With r²SCAN, we obtain for the iron rhodium nitride Fe6Rh2N in #139 a net magnetic moment μ of 2.1 μB per atom.

Calculations on GdBi3O4Cl4 in #25 with r²SCAN+rVV10 yield a compression modulus of 61 GPa.

Calculations on the cadmium manganese oxide CdMn2O4 in #141 with r²SCAN+U+rVV10 yield a theoretical density of 5.72 g/cc and an energy above the lowest-energy combination of other phases of -21 meV per atom.

Calculations on UPdP in P63/mmc with PBE yield a V/N of 19 A^3/atom.

With PBE, we obtain for NaLiSb2O4 in #7 an E_f of -1.5 eV/atom.

With r²SCAN+rVV10, we obtain for ordered HfBr1.5Cl1.5 in #38 a theoretical density of 5.18 g/cc, an energy above the lowest-energy combination of other phases of 30 meV per atom and an E_coh of 4.47 eV/atom.

In experiments on PbI2 (R-3m), the volume is 41.84 Å³/atom (diffraction). With r²SCAN+rVV10, we obtain for PbI2 in I-42d a V/N of 49 A^3/atom.

Calculations on YNpCN in #129 with r²SCAN yield a maximum on-site magnetic moment of 2.68 Bohr magnetons, a net magnetization of 0.00 T and a spin polarization ratio at the Fermi energy (absolute value) of 0.0 %.